First-principles data

DFT (LDA) run on NbSe2 in P6_3/mmc, isolated sheet, 1 layer finished: work function = 5.77 eV; vs experiment: NbSe2 (P63/mmc): work function 5.9 eV